Simulation summary

Cs2CuCl4 [Pnma] by optB86b-vdW → unit cell dimension a 9.707 Å, b 7.495 Å, c 12.215 Å [expt.: a = 9.76, b = 7.609, c = 12.397 Å (diffraction, on the paper's own axes)]
KFeO2 [Pbca] by r2SCANh → unit cell dimension a 5.572 Å, b 11.181 Å, c 15.877 Å [expt.: a = 5.6, b = 11.26, c = 15.941 Å (320 K, neutron powder diffraction, on the paper's own axes)]
Ba2BiInS5 [Cmc21] by LDA → unit cell dimension a 4.112 Å, b 17.947 Å, c 12.498 Å [expt.: a = 4.253, b = 18.252, c = 12.685 Å (293 K, diffraction, on the paper's own axes)]
Ni2Mo3O8 [P63mc] by PBEsol → unit cell dimension a 5.721 Å, c 9.681 Å [expt.: a = 5.747, c = 9.863 Å (15 K, neutron powder diffraction)]
Cr23C6 [Fm-3m] by OFR2 → unit cell dimension a 10.467 Å [expt.: a = 10.625 Å (cubic, reaction layer in SiC/Cr diffusion bond, X-ray diffraction)]
orthorhombic LiInS2 by r2SCAN+rVV10 → unit cell dimension a 6.902 Å, b 8.048 Å, c 6.491 Å [expt.: a = 6.874, b = 8.033, c = 6.462 Å (orthorhombic wurtzite-type (beta-NaFeO2 type), Pna21 setting, X-ray diffraction, on the paper's own axes)]
BaHo2CuO5 [Pnma] by RPBE → unit cell dimension a 12.306 Å, b 5.731 Å, c 7.313 Å [expt.: a = 12.182, b = 5.663, c = 7.134 Å (diffraction, on the paper's own axes)]
Ba2Cu3O4Cl2 [I4/mmm] by LAK → unit cell dimension a 5.560 Å, c 14.192 Å [expt.: a = 5.517, c = 13.808 Å (diffraction)]